Simulation summary

Compound; Space group; Case; Theory; Remark; Result; measured
Y3Sc2GaN6; No. 12; -; MACE-MPA-0 (machine-learned potential); -; formation energy -1.41 eV/atom; -
ZnPbF6; No. 148; -; QSGW; -; computed band gap 5.58 eV; -
Ru2CuZn; No. 99; -; r²SCAN+rVV10; -; "elastic constant C13 176.0 GPa; elastic constant C33 246.4 GPa; elastic constant C44 144.7 GPa; Poisson's ratio (Hill average) 0.281; longitudinal speed of sound in a polycrystal 5.830 km/s; transverse speed of sound in a polycrystal 3.218 km/s"; -
strontium hexafluorogermanate; No. 225; -; DFT-PBEsol; -; static dielectric constant 4.6; -
CsCl-type NiMn; -; [110] axis strained by +1.6%, remaining dimensions unchanged; HSEsol; -; net magnetic moment 2.50 μB/atom; -
Rb2SiH6; Fm-3m; -; DFT-PBEsol; -; formation energy -0.22 eV/atom; -
Sc2Zn2Sn; No. 65; -; DFT-PBEsol; -; bulk modulus 84 GPa; -
La3FeBi; No. 160; (0001)-plane biaxial strain: -1%; DFT-PBEsol; -; "density of states within about 0.2 eV of the Fermi level 0.862 states/eV per atom; energy relative to the unstrained cell 2.064 meV/atom; mean in-plane stress, positive in tension -1.193 GPa"; -
Cr4N; No. 65; at 5 gigapascals; DFT-HSE06; -; density of states within about 0.2 eV of the Fermi level 0.749 states/eV per atom; -
NiAlGe; No. 216; at 12 gigapascals; DFT-PBEsol; without LO-TO splitting; highest zone-center phonon frequency 337 cm-1; -
Rb5CuSb2; No. 166; same cell size and shape as K5CuSb2; GW (G₀W₀@PBE); -; computed band gap 1.79 eV; -
La5ScIn2N2; No. 139; -; DFT-r2SCAN; -; density of states within about 0.2 eV of the Fermi level 0.504 states/eV per atom; -
r-boron monosulfide; -; -; r²SCAN+rVV10; -; volume 13.7 Å³/atom; -
CsRb2SbF6; No. 146; -; DFT-r2SCAN; -; "mean electronic relative permittivity 2.274; long-wavelength refractive index (mean over directions) 1.508; birefringence (extraordinary less ordinary index) -0.024"; -
Hf2CrN3; Immm; +0.75% biaxial strain in the (001) plane; AM05; -; computed band gap 0.00 eV; -
YScO2H2; No. 115; -; MACE-MPA-0 (machine-learned potential); without LO-TO splitting; highest zone-center phonon frequency 1193 cm-1; -
chalcopyrite CuAlSe2; I-42d; +1.5% uniaxial strain along [110]; DFT-PBEsol; -; "energy relative to the unstrained cell 1.182 meV/atom; uniaxial stress, positive in tension 1.187 GPa"; -
Mg3NiO4; No. 221; +3% [110] uniaxial strain; PBEsol+DMFT; -; computed band gap 4.76 eV; -
ditantalum pentoxide; No. 59; -; DFT-r2SCAN; -; volume 13.9 Å³/atom; Ta2O5 (Pmmm): volume 12.73 Å³/atom (diffraction)
PbSn4Te5; No. 12; -; DFT-r2SCAN; -; formation energy -0.31 eV/atom; -
MgPb3Sn2Se6; No. 156; [11-20], [1-100] shear strain component = +3.6%; PET-OMAD-S (machine-learned potential); without LO-TO splitting; highest zone-center phonon frequency 238 cm-1; -
HgZn2SeTe2; Imm2; -; PET-OMAD-S+D3(BJ) (machine-learned potential); -; volume 27.1 Å³/atom; -
CdGa2SiN4; No. 121; at 10 gigapascals; DFT-HSE06; -; volume 11.0 Å³/atom; -
RbK2H2F; No. 139; -; DFT-r2SCAN; -; computed band gap 4.20 eV; -